First-principles data

Within PET-OMat-S (machine-learned potential), a neutral Hf-on-Rh antisite in Hf4RhAu in P4/mmm (24-atom cell, from the pure elements) is found to have a ΔEf of 3.43 eV.
Pd at the Sn position in fluorite-type PtSn₂ (1 in 16) was studied in WC, where its density of states within about 0.4 eV of the Fermi energy equals 0.383 states/eV per atom.
Y₂Cr₂CSi₂ in #12 was studied in HSE06, where its density of states within about 0.4 eV of the Fermi energy equals 0.276 states/eV per atom.
Within HSE12s, LaNiCu₂ in #2 is found to have a density of states within about 0.2 eV of the Fermi energy of 0.399 states/eV per atom.
Ta at the Hf position in Hf₂TiNbSi₈ in #21 (1 in 8) was studied in r2SCAN, where its lattice parameter a equals 4.912 angstrom, its b equals 8.429 angstrom, its lattice parameter c equals 8.702 angstrom, its ⟨dNN⟩ (dopant site, 10-fold coordination) equals 2.720 angstrom and its relative change in volume per atom equals -0.734 %.
Ge at the Ga position (site 1 of 3) in Y₂AuZn₃Ga₄ in #21 (1 in 12) was studied in r2SCAN, where its density of states within about 0.4 eV of the Fermi energy equals 0.299 states/eV per atom.
Within HSE06, YRh₂Sn in #139 (remark: doubtful: it includes the strain energy of another functional's geometry) is found to have a formation energy from the elements of -1.02 eV atom⁻¹.
Within r2SCAN, SrMn₂Ge₂ in #139 is found to have a lattice parameter a of 4.336 angstrom and a lattice parameter c of 11.12 angstrom. As measured, it has a = 4.3, c = 10.91 Å.
Within r2SCAN+rVV10, a neutral missing Sr atom (site 1 of 2) in Sr₄HfCoO₈ in #65 (28-atom cell, from the pure elements) (remark: doubtful: it includes the strain energy of another functional's geometry) is found to have a ΔEf of 8.24 eV.
Within r2SCAN, a neutral missing Al atom (12-fold site) in CaMn₄Al₈ in #71 (26-atom cell) is found to have a density of states within about 0.4 eV of the Fermi energy of 0.576 states/eV per atom, a spin polarisation of the electronic states near the Fermi level of -33.83 %, a net spin magnetic moment per cell of 21.48 Bohr magnetons and a largest on-site spin moment of 3.081 Bohr magnetons.
Within r2SCAN, Fe₄SeS₅ in #5 is found to have an atomic volume of 14.1 Å³ per atom.
Within rVV10, a sheet of Li2TeCl6 in P-31m (1 layer) is found to have a valence band maximum below the vacuum level of 7.65 eV.
Within PBEsol, a neutral Ti-on-Zn antisite in Sc2TiZnN in P4/mmm (30-atom cell, from the pure elements) is found to have a ΔEf of 2.03 eV.
FePd₂Au(110) surface in #123 (7.8 Å film) was studied in vdW-DF-cx (remark: doubtful: it includes the strain energy of another functional's geometry), where its specific surface energy equals 1.92 J m⁻².
Within r2SCAN, neutral C in an interstitial position in Th₇Te₁₂ in #174 (38-atom cell, Te-rich) is found to have a ΔEf of 0.19 eV.
TiIrPdCu in #216 was studied in HSE12s, where its density of states within about 0.2 eV of the Fermi energy equals 0.234 states/eV per atom and its Fermi velocity averaged over the Fermi surface equals 4.905 10⁵ m/s.
Neutral Se on the Pb site (site 1 of 2) in Pb₆Se₅Te in #12 (36-atom cell, from the pure elements) was studied in MACE-MPA-0 (machine-learned potential), where its ΔEf equals 2.03 eV.
A (110) film of Ti2MoMn3 (about 8 Å thick, with Re for the outermost Mn) was studied in r2SCAN, where its E_vac − EF equals 4.99 eV.
Within HSEsol, Ca₂Hf₃O₈(100) surface in #12 (10.5 Å film) is found to have a valence band maximum below the vacuum level of 5.17 eV.
La₂BiTe in #166 was studied in MACE-MPA-0 (machine-learned potential), where its modulus of rigidity (Hill average) equals 24.03 GPa, its VRH Young's modulus equals 61.96 GPa, its c11 equals 81.07 GPa, its c12 equals 27.48 GPa, its c13 equals 39.93 GPa and its c33 equals 64.26 GPa.
Within PBEsol, Ag₃Cu₇ in #166 is found to have a formation energy from the elements of 0.10 eV atom⁻¹.
Cd₅SSe₄(100) surface in #119 (6.4 Å film) was studied in PBEsol, where its conduction band minimum below the vacuum level equals 4.16 eV.
Within PBEsol, ZrPdAg(112̄0) surface in #194 (7.1 Å film) is found to have a specific surface energy of 1.55 J m⁻².
Within PET-OMAD-S (machine-learned potential), MgCd₂ZnTe₂S₂ in #35 is found to have an atomic volume of 27.2 Å³ per atom.